When a (001) slab of Sc2Zr3C4 (space group C2/m, no. 12) (14.1 Å slab) is calculated with HSE06, the calculated band gap Eg is 0.00 eV.
When a (110) slab of Pt4Cu (space group I4/m, no. 87) (4.3 Å slab) is calculated with r²SCAN, the calculated band gap Eg is 0.00 eV.
We ran r²SCAN+rVV10 on a (11-20) slab of PtNi2Si3 (space group R3m, no. 160) (7.4 Å slab) and found that its calculated band gap Eg is 0.00 eV.
When a (11-20) slab of Sr2PdZn (space group R3m, no. 160) (4.4 Å slab) is calculated with r²SCAN+SOC, the calculated band gap Eg is 0.00 eV.
When the (001) surface of Ti8ZnSb2 (space group C2/m) (19.1 Å film) is calculated with GGA-PBEsol, the calculated band gap Eg is 0.00 eV.
When a (110) slab of BaSiF6 (space group Fm-3m, no. 225) (6.0 Å slab) is calculated with r²SCAN+D4, the calculated band gap Eg is 6.54 eV.
We ran r²SCAN on a (100) slab of Ba3Sr2Ca (space group Cmmm, no. 65) (16.6 Å slab) and found that its calculated band gap Eg is 0.00 eV.
We ran HSE06 on a (001) slab of V3SiC (space group Pnma, no. 62) (22.2 Å slab) and found that its calculated band gap Eg is 0.00 eV.
When Mn6Fe6Pt2CoNi (space group I4mm) is calculated with TASK, the calculated band gap Eg is 0.00 eV.
We ran r²SCAN+SOC on a (110) slab of Ca2Bi3 (space group C2/m, no. 12) (12.0 Å slab) and found that its calculated band gap Eg is 0.00 eV.
When Rb2Pt4SeS5 (space group Cm, no. 8) is calculated with r²SCANh, the calculated band gap Eg is 2.00 eV.
We ran PBEsol+D3(BJ) on MgGeO3 (space group P21/m, no. 11) and found that its calculated band gap Eg is 3.21 eV. As measured, MgGeO3 (Pbca) has an optical gap of 5.68 eV (polycrystal, 295 K, diffuse reflectance).